Simulation summary

compound	symmetry	case	functional	remark	enthalpy of formation [eV atom⁻¹]	experimental value
indium gallium scandium antimonide (In$_2$GaSc$_2$Sb$_5$)	Imm2, #44	-	DFT (PBE)	-	-0.2	-
C1b PtMnSb	-	-	DFT (PBE)	-	-0.4	-
magnesium manganese selenide (MgMnSe$_2$)	I4$_1$/amd, #141	-	r²SCAN+rVV10	doubtful: it includes the strain energy of another functional's geometry	-1.2	-
lanthanum yttrium nitride (LaY$_4$N$_5$)	R-3m, #166	-	PET-MAD-S 1.6 (machine-learned potential)	-	-1.9	-
titanium tin sulfide (TiSnS$_4$)	Cmmm, #65	-	r2SCAN meta-GGA	doubtful: it includes the strain energy of another functional's geometry	-0.8	-
potassium sodium niobium oxide (KNaNb$_2$O$_6$)	R3, #146	-	WC	doubtful: it includes the strain energy of another functional's geometry	-2.6	-
Ga5PSb4	Imm2	-	DFT (PBE)	-	-0.2	-
Ga$_2$ScSb$_3$Te$_9$	-	atomically thin sheet	MACE-MPA-0 (machine-learned potential)	-	-0.3	-
Sc-La compound Sc$_3$La	Fm-3m, #225	-	DFT (PBE)	-	0.1	-
sodium niobium oxide (Na$_3$NbO$_8$)	I-42m, #121	-	DFT-LDA	doubtful: it includes the strain energy of another functional's geometry	-1.6	-
Ni-Pd-Sn compound NiPdSn$_8$	C222, #21	-	RPBE	doubtful: it includes the strain energy of another functional's geometry	-0.1	-
silver bismuth gallium oxide (Ag$_2$BiGaO$_4$)	P-3m1, #164	-	DFT (PBEsol)	-	-0.9	-
GePb2	I-4m2	-	DFT-LDA	-	0.2	-
niobium cobalt phosphide (Nb$_5$Co$_4$P$_4$)	I4/m, #87	-	DFT (PBE)	-	-0.8	-
Sb$_2$Br$_2$ClI$_3$	-	atomically thin sheet	PBE+D3	-	-0.7	-
copper selenide (CuSe)	P4/nmm, #129	-	optB88-vdW	doubtful: it includes the strain energy of another functional's geometry	0.0	CuSe (P63/mmc): formation enthalpy -41 kJ/mol (298 K, thermochemical tables)